Calculated properties

| Formula | Space group | System | Functional | Remark | Volume [Å³ per atom] | lab value |
|---|---|---|---|---|---|---|
| NiAlCu2 | I-4m2 | - | HSE06 | - | 11.9 | - |
| Li6PN | P-6m2 | 1 + 1 superlattice | PBEsol+D3(BJ) | - | 11.0 | - |
| Hf₆CdAg₅ | #35 | - | PBEsol | - | 19.1 | - |
| ScCuTe₂ | #113 | - | r2SCAN | - | 25.2 | - |
| SrMgAuSi₂ | #119 | - | HSE06 | - | 20.5 | - |
| Cu₅Ag | #187 | - | PET-OMAD-S (machine-learned potential) | - | 12.4 | - |
| PdZnAgCu | P4mm | - | optB88-vdW | doubtful: it relaxed to a cell whose proportions differ from the given one's by over 8% | 14.8 | - |
| dimanganese nitride | #58 | - | r2SCAN | - | 10.0 | - |
| L21 VRu₂Si | - | - | SevenNet-0 (machine-learned potential) | not the ground state | 13.1 | - |
| ScZrRuPt | #216 | ε_biax = -1% in the (001) plane | BLYP | - | 18.5 | - |
| Ga2AlN2As | P3m1 | at 2 GPa | HSE06 | - | 14.1 | - |
| HfSnO₄ | #13 | - | PET-OMat-S (machine-learned potential) | - | 14.2 | - |
| LaZrB₄ | #191 | - | LAK | - | 12.2 | - |
| ordered Ge₀.₅Si₀.₅O₂ | #65 | - | rigid-ion Morse (force field) | - | 8.9 | - |
| Ti₃MoRu₂ | #65 | - | PET-OMAD-S (machine-learned potential) | - | 14.5 | - |
| α-titanium | - | ε_biax = -2.4% in the (101̄0) plane | GFN1-xTB (tight binding) | - | 17.8 | unstrained Ti (P63/mmc): volume = 17.64 Å³/atom (diffraction) |